DFT results

| Crystal | Symmetry | System | Theory | Result | experiment |
|---|---|---|---|---|---|
| tetragonal Sc2Ba3O5Te | P4/mmm | - | AFQMC on cohesion (with the RPA's size correction) | cohesive energy from auxiliary-field quantum Monte Carlo 5.87 eV/atom; ratio of the correlation contribution to the total cohesive energy 33 % | - |
| A-type Y2O3 | P-3m1 | - | DFT-r2SCAN | density ρ 5.54 g/cm³; energy relative to the most stable decomposition products 55 meV atom⁻¹; cohesive energy Ec 7.17 eV/atom | Y2O3 (cubic, Ia-3): density 5.03 g/cm³ (X-ray density), cohesive energy 7.27 eV per atom (atomization enthalpy at 298 K, thermochemical cycle) |
| cubic Co10FeB3 | Fm-3m | - | DFT-r2SCAN | largest atomic magnetic moment 3.12 μ_B; μ0M 1.47 T; magnitude of the spin polarization at the Fermi level 68 %; energetic preference for ferromagnetism over the lowest-lying alternative ordering 96.2 meV per magnetic atom | - |
| tetragonal HgNa2GeSe4(110) | I-42m | - | DFT-r2SCAN | surface formation energy 0.2 J/m2 | - |
| kalicinite (KHCO3) | - | - | DFT-HSE06 | theoretical band gap 7.2 eV | - |
| tetragonal La2BaH7 | I4/mmm | - | DFT-r2SCAN | cell volume per atom 15 Å^3/atom | - |
| orthorhombic CdAg2Br4 | Cmmm | - | AFQMC on cohesion (with the RPA's size correction) | cohesive energy from auxiliary-field quantum Monte Carlo 2.52 eV/atom; ratio of the correlation contribution to the total cohesive energy 39.7 % | - |
| cubic PtCr3 | Pm-3n | - | DFT-r2SCAN | theoretical band gap 0.0 eV | - |
| tetragonal GaFe2AgTe4 | I-42m | - | r²SCAN+rVV10 | magnetic moment 0.0 μ_B/atom | - |
| YAl2Ge2 | P-3m1 | - | DFT-r2SCAN | cell volume per atom 21 Å^3/atom | volume 20.52 Å³/atom (diffraction) |
| Hf2TiC2 | C2/m | - | DFT-r2SCAN | elastic shear modulus 132 GPa; Young's modulus 321 GPa | - |
| PbCuAsO4 | P-1 | - | r²SCAN+U | enthalpy of formation -1.3 eV/atom | - |
| tetragonal Co3Fe2 | I4/mmm | - | DFT-r2SCAN | enthalpy of formation -0.2 eV/atom | - |
| Ti2Rh6B | Fm-3m | - | DFT-r2SCAN | cell volume per atom 13 Å^3/atom | - |
| cubic Ca3PBr3 | Pm-3m | - | r²SCAN+rVV10 | cell volume per atom 28 Å^3/atom | - |
| trigonal Cd2CaSb2 | P-3m1 | - | DFT-HSE06 | HSE06 bulk modulus 43 GPa; HSE06 shear modulus G 24 GPa; E (HSE06) 60 GPa | - |
| orthorhombic TmTe5 | Cmcm | - | r²SCAN+rVV10 | density ρ 6.32 g/cm³; energy relative to the most stable decomposition products 79 meV atom⁻¹; total density of states (TDOS) at EF 0.27 per eV per atom | - |
| hexagonal SrNaP | P-62m | - | DFT-HSE06 | theoretical smallest valence-to-conduction band separation at the same k-point 2.00 eV | - |
| tetragonal Ni2ScGe3 | I4/mmm | - | DFT-PBEsol | bulk modulus 128 GPa | - |
| rhombohedral Ga2S3 | R-3c | - | GW (G0W0@r²SCAN) | theoretical band gap 1.6 eV | Ga2S3 (Cc): band gap 3.2 eV |
| hexagonal SnMg2N | P63/mmc | - | DFT-r2SCAN | enthalpy of formation -0.6 eV/atom | - |
| orthorhombic NbBa2O3N | Cmcm | - | DFT-r2SCAN | magnetic moment 0.0 μ_B/atom | - |
| merwinite (MgCa3Si2O8) | - | (11-1) surface plane | DFT-r2SCAN | surface formation energy 1.2 J/m2 | - |
| tetragonal Ba2SeO5 | I4mm | - | AFQMC on the volume (with the RPA's size correction) | B_AFQMC 62.2 GPa; V_AFQMC 16.78 Å^3/atom; relative AFQMC correction to the equilibrium volume -2.2 % | - |
| Na4CuO3 | Cc | start: r²SCAN | DFT (r²SCAN) | energy gap Eg of the r²SCAN calculation used as input to G₀W₀ 1.02 eV | - |
| monoclinic AlGa2Te3 | C2/m | - | DFT-HSE06 | theoretical band gap 1.9 eV | - |
| monoclinic GaAgTeS | Cc | - | r²SCAN+rVV10 | theoretical band gap 1.1 eV | - |
| trigonal Mg2SrSb2 | P-3m1 | - | r²SCAN+rVV10 | enthalpy of formation -0.9 eV/atom | - |
| tetragonal NbTi2Si | P42/n | double counting: fixed, bands: r2scan, kelvin: 600 | r²SCAN+DMFT at 600 K with a fixed double counting | smaller of the magnetic-ion shares of the valence and conduction band edge states in DMFT, taken as 0 when no gap exists or a wide band sets it 0.00 % | - |
| tetragonal InCo2Zr2 | P4/mbm | - | DFT-r2SCAN | density ρ 7.91 g/cm³; energy relative to the most stable decomposition products 1 meV atom⁻¹; cohesive energy Ec 4.99 eV/atom; total density of states (TDOS) at EF 0.74 per eV per atom | - |
| monoclinic Ta5TiC3 | C2/m | - | DFT-r2SCAN | cell volume per atom 14 Å^3/atom | - |
| rhombohedral V3LiO6 | R3 | - | DFT-r2SCAN | elastic shear modulus 64 GPa; Young's modulus 171 GPa | - |